compound & space group & system & functional & remark & highest zone-center phonon frequency [cm⁻¹] & expt. \\
\hline
LaScNi$_2$Al$_4$ & Amm2, orthorhombic & - & MACE-MPA-0 (machine-learned potential) & without LO-TO splitting & 357 & - \\
BeCdSn2SbAs3 & Cm & -1.2% biaxial strain in the (001) plane & SevenNet-0 (machine-learned potential) & without LO-TO splitting & 431 & - \\
Zr$_2$N$_2$S & I4/mmm, tetragonal & - & PBEsol & without LO-TO splitting & 625 & - \\
SnSi9 & Imm2 & - & PBEsol & without LO-TO splitting & 498 & - \\
Cs$_2$NaTa$_3$O$_9$ & P$\bar{3}$m1, trigonal & - & r²SCAN+D3(BJ)-ATM & without LO-TO splitting & 842 & - \\
CsK2Br3 & I4/mmm & - & r2SCAN & without LO-TO splitting & 118 & - \\
Sc$_2$ZrPdPt$_2$ & C2/c, monoclinic & - & SevenNet-0 (machine-learned potential) & without LO-TO splitting & 192 & - \\
NaLi$_3$B$_2$F$_{10}$ & C2/m, monoclinic & +1% biaxial strain in the (001) plane & HISS & without LO-TO splitting & 1131 & - \\
RhPt$_2$Zn & Cmmm, orthorhombic & -4.5% biaxial strain in the (001) plane & LDA & without LO-TO splitting & 272 & - \\
zirconium orthogermanate & Cmmm, orthorhombic & +1.5% biaxial strain in the (001) plane & PBEsol & without LO-TO splitting & 754 & unstrained ZrGeO4 (I41/a): highest zone-centre phonon 802 cm⁻¹ (powder, Raman spectroscopy) \\
Au$_3$NbSe$_2$Te$_2$ & Cmm2, orthorhombic & on the lattice of Ag3NbSe2Te2 & HSE06 & without LO-TO splitting & 284 & - \\
Rb$_2$CdF$_2$Cl$_2$ & I4/mmm, tetragonal & - & B3LYP+SOC & without LO-TO splitting & 276 & - \\
BaRhCoP$_2$ & I$\bar{4}$m2, tetragonal & - & HSE06 & without LO-TO splitting & 415 & - \\
C38-type MnGeAl & - & - & PBEsol & without LO-TO splitting & 361 & - \\
LaMg$_6$In$_2$ & P4/mmm, tetragonal & on the lattice of SrMg6In2 & HSE06 & without LO-TO splitting & 238 & - \\
B1 tantalum(IV) carbide & - & - & PET-OMat-S (machine-learned potential) & without LO-TO splitting & 519 & - \\